Calculated properties

When rhombohedral ordered HgS₀.₈Se₀.₂ (space group #160) is calculated with Stillinger-Weber (force field) (remark: without LO-TO splitting), the highest Γ-point phonon frequency is 346 cm^-1.

When InAgO (space group P-42m) is calculated with MACE-MPA-0 (machine-learned potential) (remark: doubtful: it relaxed to a cell whose proportions differ from the given one's by over 8%), the average volume per atom is 20.6 Å3/atom.

When hexagonal In₂GaAlO₆ (space group #187) ((112̄0) biaxial strain, ε = +2%) is calculated with DFT (PBEsol) (remark: without LO-TO splitting), the highest Γ-point phonon frequency is 674 cm^-1.

When cubic NaLaHf₂O₆ (space group #225) (under an applied pressure of 12 GPa) is calculated with PET-MAD-S 1.6 (machine-learned potential), the compression modulus is 223 GPa.

When tetragonal Ti₄Co₅Ni (space group #123) is calculated with DFT (PBE), the near-EF spin polarization is -9.50 %.

We ran DFT-LDA on orthorhombic CoNiB₂ (space group #38) ((001)-plane biaxial strain: +3%, cell clamped out of plane) and found that its near-Fermi-level density of states (DOS, window half-width ≈ 0.2 eV) is 0.554 states/eV per atom and its mean Fermi velocity ⟨vF⟩ is 3.112 10⁵ m/s.

We ran DFT (PBE) on trigonal MnFe₂Ni₉ (space group #164) ((0001)-plane biaxial strain: +4.5%, cell clamped out of plane) and found that its theoretical energy gap is 0.00 eV.

When rhombohedral Sn₄GeS₃Te₂ (space group #160) is calculated with PET-OMAD-S (machine-learned potential), the E_f is -0.32 eV/atom.

We ran rSCAN on Ni4GeSi3 (space group Pm) (+1.5% uniaxial strain along [100]) and found that its theoretical energy gap is 0.00 eV.

When rhombohedral Co₃Ge₂Se₂ (space group #166) is calculated with PET-OMat-S (machine-learned potential), the average volume per atom is 15.1 Å3/atom.

When rhombohedral CaZrSb₂ (space group #166) is calculated with BLYP, the E_f is -0.87 eV/atom.

We ran SevenNet-0 (machine-learned potential) on marcasite-type RuAs2 (space group Pnnm) (+1.5% uniaxial strain along [010]) (remark: without LO-TO splitting) and found that its highest Γ-point phonon frequency is 225 cm^-1.

We ran DFT-LDA on trigonal GaYN₂ (space group #156) (remark: doubtful) and found that its harmonic mean of the directional hole effective masses is 1.704 m_e.

We ran optB88-vdW on trigonal ordered SnS₁.₅Se₀.₅ (space group #156) ((0001) biaxial strain, ε = -0.5%) and found that its average volume per atom is 24.5 Å3/atom.

We ran DFT (PBE) on tetragonal Pb₂ZnS₂Te (space group #107) (under an applied pressure of 6 GPa) and found that its near-Fermi-level density of states (DOS, window half-width ≈ 0.2 eV) is 0.218 states/eV per atom.

We ran DFT-LDA on NiAs-type molybdenum mononitride (space group #194) and found that its average volume per atom is 9.7 Å3/atom. In the lab, MoN (P63mc) shows a volume of 10.01 Å³/atom (diffraction).